triclinic TlSbS2 / PBE+D3 / V/N: 26.3 Å3/atom; vs observed: volume 26.66 Å³/atom (diffraction)
Ba2TiO4 (P21/c) / revTPSS / V/N: 17.7 Å3/atom; vs observed: volume 17.61 Å³/atom (diffraction)